Q: What does PET-OMat-S (machine-learned potential) give for Nb3CrC4 (Pm-3m)?
A: The volume is 11 Å³/atom.

Task: estimate the DFT-HSE06 result for ordered BaZn2AlSi0.5Ge0.5 (Amm2) (-1.5% uniaxial deformation along [001]).
Answer: volume 22 Å³/atom

Q: What does CHGNet 0.3.0 (machine-learned potential) give for AuNi4 (R-3m) (at a pressure of 4 GPa)?
A: The volume is 12 Å³/atom.

Q: What does PBEsol+D3 give for PSeCl (P3m1)?
A: The volume is 21 Å³/atom.

Q: What does DFT-r2SCAN give for Ti4SnPN2 (P-6m2)?
A: The volume is 13 Å³/atom.

Task: estimate the DFT-PBEsol result for CsHgF (P4/nmm).
Answer: volume 28 Å³/atom

Task: estimate the DFT (LDA) result for chalcopyrite SnZnP2 (-0.8% uniaxial deformation along [001]).
Answer: volume 22 Å³/atom

Task: estimate the DFT-PBEsol result for Bi2Sc3S (C2/m).
Answer: volume 23 Å³/atom

Q: What does r2SCAN+rVV10 give for α-Bi2SeO5 (Aem2)?
A: The volume is 16 Å³/atom.
In experiments on it, the volume is 15.91 Å³/atom (293 K, diffraction).

Task: estimate the PBE0 result for Cu3PSSe3 (Cm).
Answer: volume 20 Å³/atom

Q: What does DFT-PBEsol give for AlInCdSe3Te (P1) (+1.2% uniaxial deformation along [100])?
A: The volume is 28 Å³/atom.

Task: estimate the DFT-r2SCAN result for GaIn4N3As2 (R3m).
Answer: volume 19 Å³/atom

Q: What does DFT-PBEsol give for ordered BaAl2Si1.5Sn0.5 (P-4m2)?
A: The volume is 23 Å³/atom.

Q: What does DFT-r2SCAN give for AlSr (Cmcm)?
A: The volume is 34 Å³/atom.

Task: estimate the DFT-r2SCAN result for ordered ScAgAl0.75In0.25 (Imm2).
Answer: volume 19 Å³/atom

Task: estimate the r2SCAN+rVV10 result for TiV2CN2 (P3m1).
Answer: volume 9 Å³/atom

Q: What does DFT-HSE06 give for SrPt2Hg3 (P6/mmm)?
A: The volume is 23 Å³/atom.

Q: What does PET-OMAD-S (machine-learned potential) give for BiCsS2 (R3m)?
A: The volume is 30 Å³/atom.

Task: estimate the DFT-HSE06 result for Cu4RuTi (F-43m).
Answer: volume 13 Å³/atom

Task: estimate the DFT-r2SCAN result for TaLa2NaO6 (P21/c) (biaxially strained by -1.6% in the (010) plane).
Answer: volume 14 Å³/atom

Task: estimate the DFT (LDA) result for CuAuBa (P-6m2).
Answer: volume 24 Å³/atom

Task: estimate the DFT (LDA) result for L12 Pt3Hf (Pm-3m).
Answer: volume 16 Å³/atom
As measured, Pt3Hf (P63/mmc) has a volume of 15.83 Å³/atom (diffraction).

Task: estimate the r2SCAN+D3(BJ) result for ordered Hf0.5Zr0.5S2 (P2/m) (biaxially strained by -0.8% in the (001) plane).
Answer: volume 22 Å³/atom

Task: estimate the DFT-r2SCAN result for Ga4BP4Sb (R3m) (at a pressure of 6 GPa).
Answer: volume 19 Å³/atom